Simulation summary

compound	symmetry	case	measured	functional	remark	result
lead cadmium selenide (Pb₃CdSe₄)	C2/m	(100) biaxial strain, ε = +1.5%	-	DFT-PBEsol	-	theoretical E_g^dir 0.753 eV
vanadium tantalum niobium nitride (VTa₂NbN₄)	P3m1	at 3 GPa	-	DFT-PBE	-	electronic density of states near the Fermi level (within about 0.2 eV) 0.352 states/eV per atom
pyrophanite (TiMnO₃)	-	-	a = 5.14, c = 14.36 Å (E2_2 (ilmenite type))	PBE+U	-	cell parameter a 5.184 Å; cell length c 14.48 Å
strontium copper oxide (Sr₂CuO₄)	I4/mmm	uniaxial strain ∥ [001]: +3%, transverse dimensions constant	-	PET-OMat-S (machine-learned potential)	-	strain energy per atom 6.826 meV/atom; uniaxial tensile stress (negative in compression) 4.960 GPa
RuRhCo₂ intermetallic	Cmmm	-	-	r²SCAN+rVV10	-	electronic density of states near the Fermi level (within about 0.2 eV) 1.032 states/eV per atom; avg. Fermi velocity v_F 3.349 10⁵ m/s; spin polarisation near the Fermi level -18.73 %; highest spin moment of any atom 2.079 Bohr magnetons
ReSSe	P6₃mc	-	-	DFT-r2SCAN	-	electronic density of states near the Fermi level (within about 0.2 eV) 0.691 states/eV per atom
Si₄C₃Ge	Amm2	+0.8% uniaxial deformation along [010]	-	LAK	-	electronic density of states near the Fermi level (within about 0.2 eV) 0.090 states/eV per atom
In₂GeSnO₇	Cm	-	-	DFT-PBE	doubtful	harmonic mean of the directional hole effective masses 4.410 m_0
goethite (HFeO₂)	Pnma	opposite spins on successive (010) layers	HFeO2 (Pnma): volume = 8.63 Å³/atom (273 K, diffraction)	WC	-	volume 8.3 Å³/atom
ScInN2	Pmn21	+0.8% uniaxial strain along [001]	-	DFT (LDA)	-	harmonic mean of the directional hole effective masses 1.050 m_0; strain energy per atom 0.221 meV/atom; uniaxial tensile stress (negative in compression) 0.617 GPa
Cd₃Al intermetallic	P4/mmm	at the lattice parameters of Ga₃Al	-	DFT-PBE	-	electronic density of states near the Fermi level (within about 0.2 eV) 0.364 states/eV per atom
perovskite ZnNaF₃	-	(001) in-plane biaxial strain of +3%, no out-of-plane cell relaxation	-	DFT-r2SCAN	-	electron effective mass 0.50 m_0